thortveitite (scandium disilicate) by B3LYP → theoretical minimum direct energy gap 6.669 eV
Ag [Fm-3m] by DFT-LDA → electronic density of states near the Fermi level (within about 0.2 eV) 0.256 states/eV per atom, avg. Fermi velocity v_F 14.36 10⁵ m/s, G_H 37.69 GPa, E_Hill 103.7 GPa, elastic stiffness coefficient c11 165.9 GPa, elastic stiffness coefficient c12 126.0 GPa; vs measured: shear modulus = 30.3 GPa (fcc), Young's modulus = 75 GPa (annealed), C11 = 124 GPa (single crystal, 300 K), C12 = 93.7 GPa (single crystal, 298 K)
Mo2 N5 Si2 V1 [R3m, rhombohedral], uniaxial strain ε = +0.75% along [0001] by PET-OMAD-S (machine-learned potential) → cell volume per atom 9 A^3/atom
zinkosite (zinc sulphate), uniaxial strain ε = +0.8% along [010] by HSE06@PBE → theoretical energy band gap 6.1 eV
AlBN2 [P3m1], -3% biaxial strain in the (0001) plane by DFT (PBEsol) → effective mass of electrons 0.99 m_e
As4 Ca3 Mn2 Zn2 [C2/m, monoclinic] by DFT (PBE) → net magnetization 0.0 μB per atom
Au4 La1 Na1 O8 [I-4, tetragonal] by DFT (PBEsol) → harmonic mean of the directional hole effective masses 3.784 m_e
Bi2 O6 Ru1 Sc1 [R3, rhombohedral] by DFT (PBE) → crystal density 8.169 g/cm³, average distance from each atom to its closest neighbor 2.130 angstrom, lattice constant a 5.727 angstrom, c-axis lattice parameter 14.17 angstrom, mean bond length between the Ru site and its 6 nearest neighbours 2.067 angstrom
B1 N2 Sc1 [P3m1, trigonal], pressurized to 4 GPa by DFT (PBEsol) → cell volume per atom 10 A^3/atom
ScGe2SbTe5 [P3m1] by DFT-LDA → cell volume per atom 28 A^3/atom
As5 In8 P3 [Amm2, orthorhombic] by SCAN (remark: doubtful: the gap is so narrow that the bands may be inverted) → harmonic mean of the directional hole effective masses 0.052 m_e
FeNiGe [P63/mmc], +2.4% biaxial strain in the (11-20) plane, other dimensions held by MACE-MPA-0 (machine-learned potential) → energy difference ΔE with respect to the unstrained lattice 13.06 meV/atom, half-trace of the in-plane stress tensor (compression negative) 6.621 GPa